DFT results

Task: estimate the DFT (LDA) result for HfTiCl8 (space group #2) (remark: doubtful: it includes the strain energy of another functional's geometry).
Answer: heat of formation -1.9 eV atom⁻¹

Task: estimate the DFT-PBE result for Nb2SbO7F (space group Amm2).
Answer: heat of formation -2.2 eV atom⁻¹

Task: estimate the SevenNet-l3i5 (machine-learned potential) result for a neutral hydrogen vacancy defect (Vac_H) (12-fold site) in Sr2H3I (space group #164) (24-atom cell, from the pure elements).
Answer: E_f 0.3 eV

Q: What does DFT-PBE give for Ge5Sn (space group #119)?
A: The a is 4.178 angstrom and the c-axis lattice parameter is 17.80 angstrom.

Task: estimate the revPBE result for a neutral Pt vacancy in a sheet of PtS2 (36-atom cell).
Answer: calculated width of the largest electronic gap close to E_F 0.876 eV and calculated highest occupied to lowest unoccupied eigenvalue gap 0.155 eV

Q: What does DFT-PBEsol give for NiIr3 (space group Pm-3m)?
A: The mean density of states in a window of roughly ±0.4 eV centred on E_F is 1.468 states/eV per atom, the spin polarisation of the electronic states near the Fermi level is -2.67 % and the largest atomic spin magnetic moment is 0.631 Bohr magnetons.

Q: What does rev-vdW-DF2 give for a sheet of Ge2SSe (space group #26) (1 layer)?
A: The ionization potential is 4.8 eV.
In experiments on Ge2SSe (alloy, Pnma), the ionisation energy is 5.6 eV (XPS).

Q: What does DFT-PBE give for Cs2CdClF3 (space group #71)?
A: The volume is 26 Å³/atom.

Task: estimate the PBE+D3 result for the (1 0 0) surface of beta-gallia (6.0 Å film).
Answer: ionization potential 7.1 eV

Task: estimate the PET-OMat-S (machine-learned potential) result for MnWSi2 (space group #38).
Answer: heat of formation -0.1 eV atom⁻¹

Task: estimate the DFT-PBEsol result for the (10-10) surface of Ga3AlIn2N6 (space group #157) (14.8 Å film).
Answer: ionization potential 5.5 eV

Q: What does PBE+D3(BJ) give for the (11-20) surface of Cs2GeCS (space group #187) (5.3 Å film)?
A: The work function Φ is 3.6 eV.

Q: What does PBE+D3(BJ) give for a sheet of Hf2ZrS6 (space group #12) (1 layer)?
A: The heat of formation is -1.6 eV atom⁻¹.

Task: estimate the PBEsol0 result for a germanium substitutional on phosphorus (Ge_P) (site 2 of 5) in InAl6P5As2 (space group #44) (10% Ge).
Answer: calculated width of the largest electronic gap close to E_F 1.221 eV and calculated highest occupied to lowest unoccupied eigenvalue gap 0.000 eV

Task: estimate the rev-vdW-DF2 result for a lanthanum substitutional on platinum (La_Pt) in HfPtSe4 (space group #164) (1 in 4) (remark: doubtful: it includes the strain energy of another functional's geometry).
Answer: ΔE_sub -2.0 eV

Task: estimate the PBE+D3(BJ) result for the (010) surface of GaAl2N3 (space group Imm2) (4.7 Å film).
Answer: ionization potential 5.4 eV